DFT-PBEsol predicts that TiV2NbO8 in Cmmm (-1.5% biaxial strain in the (001) plane) has a lattice constant a of 6.416 Å, a b lattice parameter of 6.437 Å, a c lattice constant of 5.935 Å, a D_calc of 5.022 g/cm3, a mean nearest-neighbour distance of 1.935 Å and a d_min(V–first shell) of 1.906 Å.
In the lab, unstrained Se (P3121) shows a = 4.36, c = 4.95 Å (298 K, crystalline). r2SCAN+D3(BJ) predicts that trigonal Se in P3221 (+1% biaxial strain in the (0001) plane) (remark: doubtful) has a lattice constant a of 4.360 Å.
DFT-PBEsol gives Sn2Si3Ge5 in R3m a lattice constant a of 4.076 Å, a c lattice constant of 50.12 Å, a D_calc of 4.730 g/cm3 and a mean nearest-neighbour distance of 2.442 Å.
DFT-PBEsol gives a 2D form of Sn3GeS8 a lattice constant a of 3.581 Å, a b lattice parameter of 12.41 Å, a mean nearest-neighbour distance of 2.499 Å, a thickness between the outermost atoms of 3.030 Å, a d_min(S–first shell) of 2.405 Å and a longest S–X distance (X = first-shell neighbor) of 2.577 Å.
DFT-r2SCAN gives VTi3Si2Ge2 in Pm (+2.4% biaxial strain in the (010) plane) a lattice constant a of 5.104 Å, a b lattice parameter of 3.591 Å, a c lattice constant of 6.704 Å, a D_calc of 5.351 g/cm3, a mean nearest-neighbour distance of 2.506 Å and a d_min(Ge–first shell) of 2.546 Å.
DFT-PBEsol predicts that FeCoNi2B2 in Fmm2 (-1.2% uniaxial strain along [010]) has a lattice constant a of 4.181 Å, a b lattice parameter of 6.953 Å, a c lattice constant of 6.991 Å, a D_calc of 8.295 g/cm3, a mean nearest-neighbour distance of 2.105 Å and a d_min(Co–first shell) of 2.108 Å.
In the lab, unstrained AlYO3 (orthorhombic perovskite, Pnma) shows a density of 5.35 g/cm³. DFT-PBEsol gives AlYO3 in P3m1 (-1% biaxial strain in the (0001) plane) a lattice constant a of 3.283 Å, a c lattice constant of 6.306 Å, a D_calc of 4.623 g/cm3, a mean nearest-neighbour distance of 1.956 Å, a d_min(Al–first shell) of 1.778 Å and a longest Al–X distance (X = first-shell neighbor) of 1.908 Å.
PBE+D3(BJ) predicts that Sn3ZnO4 in Pmm2 (-2.25% biaxial strain in the (001) plane) has a lattice constant a of 3.731 Å, a b lattice parameter of 7.598 Å, a c lattice constant of 4.717 Å, a D_calc of 6.028 g/cm3, a mean nearest-neighbour distance of 2.108 Å and a d_min(O–first shell) of 1.980 Å.
In the lab, NbAs2 (monoclinic, C2/m) shows a density of 7.41 g/cm³. DFT-PBEsol predicts that niobium diarsenide in I4/mmm has a lattice constant a of 3.398 Å, a c lattice constant of 8.472 Å, a D_calc of 8.240 g/cm3 and a mean nearest-neighbour distance of 2.751 Å.
DFT-PBEsol predicts that SrCaCd4Bi4 in P2/m has a lattice constant a of 7.718 Å, a b lattice parameter of 4.805 Å, a c lattice constant of 8.276 Å, a D_calc of 7.646 g/cm3, a mean nearest-neighbour distance of 3.018 Å and a conventional unit cell angle β of 90.19 degrees.
DFT-PBE predicts that Ga3AlSb3As in Amm2 has a lattice constant a of 4.312 Å, a b lattice parameter of 8.640 Å, a c lattice constant of 12.19 Å, a D_calc of 4.946 g/cm3, a mean nearest-neighbour distance of 2.596 Å and a d_min(Sb–first shell) of 2.640 Å.
In experiments on CsMnSb (P4/nmm), a = 4.762 Å (powder, 10 K, neutron diffraction). DFT-PBEsol predicts that CsMnSb in P4/nmm has a lattice constant a of 4.577 Å, a D_calc of 5.436 g/cm3 and a mean nearest-neighbour distance of 3.033 Å.
DFT-PBEsol gives Ga2AsBi in P3m1 a lattice constant a of 4.232 Å, a c lattice constant of 6.999 Å, a D_calc of 6.477 g/cm3, a mean nearest-neighbour distance of 2.542 Å and a d_min(Bi–any atom) of 2.661 Å.
DFT-PBEsol gives BaLaFe2O6 in Fm-3m (no spin) a lattice constant a of 7.636 Å, a D_calc of 7.220 g/cm3 and a mean nearest-neighbour distance of 2.067 Å.
DFT-PBEsol gives Sn3Si in P3m1 a lattice constant a of 4.408 Å, a c lattice constant of 7.304 Å, a D_calc of 5.191 g/cm3, a mean nearest-neighbour distance of 2.660 Å, a d_min(Si–first shell) of 2.606 Å and a longest Si–X distance (X = first-shell neighbor) of 2.665 Å.
DFT-PBEsol predicts that ZrNb3Si2Ge2 in Pmm2 (-0.8% biaxial strain in the (001) plane) has a lattice constant a of 3.576 Å, a b lattice parameter of 7.624 Å, a c lattice constant of 4.819 Å, a D_calc of 7.222 g/cm3, a mean nearest-neighbour distance of 2.616 Å and a d_min(Nb–first shell) of 2.598 Å.